crystal; symmetry; theory; remark; result; expt.
Na1 O3 Tc1; P21/m; DFT (r2SCAN); -; bulk modulus B0 112 GPa; -
Ca1 Ir2 Si2; Pnma; DFT (r2SCAN); -; "shear modulus G 35 GPa; Young's modulus 97 GPa"; -
HoGeTe3; R-3; hybrid DFT (HSE06); 4f levels left out; "calculated min. direct gap 1.61 eV; bandgap calculated with spin–orbit coupling (SOC) 1.05 eV"; -
Ag1 Ba2 F2 Hg2 Rb1 S2 Se2 (010) surface; C2/m; DFT (r2SCAN); may be polar; γ_surf 0.70 J m⁻²; -
Hf2 N3 Pb2 Zr1; I4/mmm; DFT (r2SCAN); -; average volume per atom 17.3 Å³/atom; -
Cl1 Nd1 O3 Ti1; C2/m; hybrid DFT (HSE06); -; formation energy from the elements -3.21 eV atom⁻¹; -
Mg6NiFeO8; I4/mmm; r2SCANh; -; total magnetic moment per atom 0.12 μB per atom; -
Hf1 Si1 Te1; P4/ncc; r2SCAN+D4; -; average volume per atom 23.8 Å³/atom; Hf1 Si1 Te1 (P4/nmm): volume = 21.84 Å³/atom (diffraction)